Simulation summary

compound & symmetry & experiment & functional & atomic volume [A^3/atom] \\
\hline
h-Al2Ti & - & volume 16.09 Å³/atom (diffraction) & r2SCAN meta-GGA & 16 \\
β-tin(II) selenide & - & SnSe (Fm-3m): volume 27.27 Å³/atom (diffraction) & r2SCAN+rVV10 & 26 \\
Pd9Mn2Sc & No. 123 & - & r2SCAN meta-GGA & 15 \\
ZnMgS2 & No. 115 & - & HSEsol & 21 \\
CrAcSrO4 & No. 107 & - & r2SCAN meta-GGA & 14 \\
Sc6As5Se & C2/m & - & r2SCAN meta-GGA & 20 \\
SnZr8 & No. 63 & - & r2SCAN meta-GGA & 23 \\
MoLi2Br6 & No. 148 & - & r2SCAN+U+rVV10 & 25 \\